rev-vdW-DF2 gives Sn2Pb2SSe2Te (space group Pmm2) a volume of 31 A^3/atom. r²SCAN gives ordered HfS0.5Se1.5 (space group P-3m1, trigonal) a calculated minimum direct energy gap of 0.979 eV. In experiments on HfS0.5Se1.5 (alloy, P-3m1), the band gap is 1.35 eV (300 K, optical absorption edge). HSE06+D3(BJ) predicts that PtTe2 (space group P-3m1) (remark: without LO-TO splitting) has a highest-frequency Γ mode without LO–TO splitting of 188 cm^-1. PBEsol+DMFT gives Cu2SnSiO6 (space group Pmm2) (remark: not the ground state) a largest screened d-shell local moment in the paramagnetic phase of 0.859 μB and a largest instantaneous d-shell magnetic moment of 0.941 μB. LDA predicts that epsilon-Au3In has a N(E) within ~0.2 eV of E_F of 0.312 states/eV per atom. HSE06 predicts that EuCo2P2 (space group I4/mmm) has a net spin moment of 1.8 μ_B/atom. PBEsol predicts that Ga2AlB2P5 (space group R3m, rhombohedral) has a C33 of 254.9 GPa, a C44 of 54.98 GPa, a ν (Hill average) of 0.241, a Vickers hardness H_V from an empirical formula of 9.851 GPa, a polycrystalline P-wave velocity of 7.468 km s⁻¹ and an isotropic aggregate V_S of 4.361 km s⁻¹. PET-MAD-S 1.6 (machine-learned potential) gives BaRa2PbF8 (space group P4/mmm) a volume of 20 A^3/atom. PBEsol+D4+SOC predicts that sodium thorium arsenide (Na2ThAs2) (space group P-3m1, trigonal) has a conduction-band effective mass of 0.53 m0. HISS predicts that KCdSbBrCl5 (space group P1, triclinic) has a volume of 32 A^3/atom. HSE06 gives manganese mercury sulfide (MnHgS2) (space group P3m1, trigonal) a net spin moment of 1.2 μ_B/atom. PBEsol predicts that scandium indium aluminum nitride (Sc2InAlN4) (space group Cmmm, orthorhombic) has a volume of 11 A^3/atom. MACE-MPA-0 (machine-learned potential) gives BaAg2GaGe (space group I4mm) (remark: without LO-TO splitting) a highest-frequency Γ mode without LO–TO splitting of 158 cm^-1. MS-B86bl predicts that TiNi intermetallic (space group P4/nmm, tetragonal) has a volume of 13 A^3/atom. In the lab, TiNi (P21/m) shows a volume of 13.70 Å³/atom (diffraction). PBEsol gives Ti3InAl2 intermetallic (space group P4/mmm, tetragonal) a C33 of 175.8 GPa, a C44 of 101.3 GPa, an intraband plasma frequency ω_p (isotropic average) of 4.185 eV, an ab-plane unscreened plasma frequency of 4.790 eV, a ħω_p,c of 2.580 eV and a product of resistivity and electron mean free path, averaged over directions of 10.76 10⁻¹⁶ Ω m². PBEsol predicts that CaMgIn2 (space group Fm-3m) has a formation enthalpy of -0.3 eV/atom. optB88-vdW gives half-Heusler ZrRhBi (under biaxial strain of -1% in the (001) plane) a total energy per atom referenced to zero strain of 2.887 meV atom⁻¹ and a ⟨σ_∥⟩ (tension positive) of -2.072 GPa. rMS-RPBEl predicts that PdNi2Tl intermetallic (space group P4/mmm, tetragonal) has a formation enthalpy of 0.1 eV/atom. r²SCAN predicts that Ca2AgY intermetallic (space group P4mm, tetragonal) has a volumetric mass density of 3.556 g/cm³, a mean nearest-neighbour distance of 3.266 angstrom, a lattice parameter along the a axis of 3.681 angstrom, a lattice parameter c of 9.540 angstrom and a mean bond length between the Ag site and its 12 nearest neighbours of 3.331 angstrom. PBEsol predicts that indium gallium phosphide (InGa2P3) (space group Imm2, orthorhombic) (remark: without LO-TO splitting) has a highest-frequency Γ mode without LO–TO splitting of 374 cm^-1. LDA gives cadmium mercury zinc sulfide (Cd2HgZnS4) (space group P3m1, trigonal) an orientationally averaged effective hole mass (harmonic average) of 0.220 m0. HSE06 gives vacancy-ordered double perovskite Rb2SeBr6 (space group Fm-3m) a calculated band gap of 2.7 eV. r²SCAN predicts that MgCdZn3S5 (space group R3m) (-2% uniaxial strain along [1-100]) has a volume of 21 A^3/atom. r²SCAN gives Cd2Zn3S2Se3 (space group Imm2, orthorhombic) (under biaxial strain of +0.5% in the (001) plane) a lattice parameter along the a axis of 4.051 angstrom, a lattice parameter b of 4.069 angstrom, a lattice parameter c of 28.81 angstrom, a volumetric mass density of 5.050 g/cm³, a mean nearest-neighbour distance of 2.467 angstrom and a shortest Se nearest-neighbour distance of 2.459 angstrom. G0W0+BSE predicts that sodium indium tin fluoride (NaInSnF6) (space group P312, trigonal) has a refractive index at 589 nm including excitonic effects of 1.570. MACE-MPA-0 (machine-learned potential) predicts that hexagonal diamond Sn (space group P63/mmc, hexagonal) (under biaxial strain of -0.5% in the (0001) plane) has a volume of 35 A^3/atom. Experimentally, unstrained Sn (I41/amd) has a volume of 27.06 Å³/atom (298 K, diffraction). BLYP predicts that magnesium lanthanum arsenide (Mg2LaAs2) (space group P-3m1, trigonal) has a N(E) within ~0.2 eV of E_F of 0.459 states/eV per atom. r²SCAN predicts that Ti3TaNi2 intermetallic (space group Fmm2, orthorhombic) has a volumetric mass density of 8.267 g/cm³, a mean nearest-neighbour distance of 2.530 angstrom, a lattice parameter along the a axis of 4.878 angstrom, a lattice parameter b of 8.803 angstrom, a lattice parameter c of 8.270 angstrom and a mean bond length between the Ti site and its 15 nearest neighbours of 2.938 angstrom. PBEsol gives calcium aluminum gallium selenide (CaAlGaSe4) (space group Ama2, orthorhombic) a volume of 24 A^3/atom. HSE06 gives InGa5B2P8 (space group R3m, rhombohedral) a formation enthalpy of -0.3 eV/atom. r²SCAN+rVV10 predicts that magnesium nickel oxide (Mg3NiO4) (space group Pm-3m, cubic) (+3% uniaxial strain parallel to [110]) has a calculated band gap of 2.7 eV. r²SCAN predicts that zirconium vanadium boride (ZrV3B8) (space group P6/mmm, hexagonal) has a volumetric mass density of 5.470 g/cm³, a mean nearest-neighbour distance of 1.951 angstrom, a lattice parameter along the a axis of 3.031 angstrom, a lattice parameter c of 12.61 angstrom and a mean bond length between the Zr site and its 12 nearest neighbours of 2.521 angstrom.